Simulation summary

Formula & Symmetry & System & Theory & Remark & Result & experiment \\
\hline
tetragonal WO$_2$ (tungsten dioxide) & P4$_2$/mnm & with the lattice vectors of MnO$_2$ & DFT-PBEsol & - & average distance from each atom to its closest neighbor 1.819 angstrom; ⟨d⟩ from the W site to its 6 NNs 1.877 angstrom & - \\
tetragonal Pb$_2$SSe & P4/mmm & - & optB88-vdW & - & V/N 29.1 Å³/atom & - \\
trigonal AlIn$_2$As$_2$Sb & P3m1 & -0.8% equibiaxial strain in (0001) & DFT-r2SCAN & - & calculated bandgap energy 0.00 eV & - \\
trigonal InLaS$_3$ & P3m1 & - & HSE06@PBE & - & calculated bandgap energy 2.22 eV & - \\
CaF2-type nickel disilicide & - & under uniaxial strain of +3% in the [001] direction, other dimensions fixed & DFT-r2SCAN & - & density of electronic states g(E) within roughly 0.2 eV on either side of the Fermi level 0.278 states/eV per atom; average electron speed at the Fermi level 6.843 10⁵ m/s; E(ε) − E(0) 6.767 meV per atom; stress along the uniaxial loading direction (positive for tension) 5.767 GPa & - \\
Hf2TaC3 & C2/m & C2/m order with 44% unlike pairs & r2SCAN+rVV10 & - & calculated bandgap energy 0.00 eV & - \\
cubic Sn$_3$ScSi$_4$ & Pm-3m & - & DFT-r2SCAN & - & V/N 22.0 Å³/atom & - \\
trigonal Al$_2$ScLaO$_6$ & P-3m1 & +0.5% equibiaxial strain in (10-10) & DFT-r2SCAN & - & V/N 11.9 Å³/atom & - \\
tetragonal SRO & I4/mcm & pressurized to 5 GPa & r2SCAN+rVV10 & doubtful: it includes the strain energy of another functional's geometry & relative enthalpy ΔH vs. the Cmcm polymorph -79.30 meV per atom & - \\
Ni4As3Bi & Pmm2 & -1.5% uniaxial strain along [100] & DFT-PBEsol & - & calculated bandgap energy 0.00 eV & - \\
alpha-Si3N4 & P31c & -0.8% biaxial strain in the (0001) plane & DFT-PBEsol & - & out-of-plane strain normal to (0001) 0.474 % & - \\
Ru2FeSn & Fm-3m & - & DFT-r2SCAN & - & c$_{12}$ 168.0 GPa; c$_{44}$ 122.8 GPa; maximum atom-resolved spin moment 3.350 μB; VRH Poisson's ratio 0.299; isotropic aggregate V$_P$ 5.776 km s⁻¹; polycrystalline transverse sound velocity 3.090 km s⁻¹ & ordered moment = 3.16 μB (for Fe, at 15 K, by neutron diffraction, on a powder) \\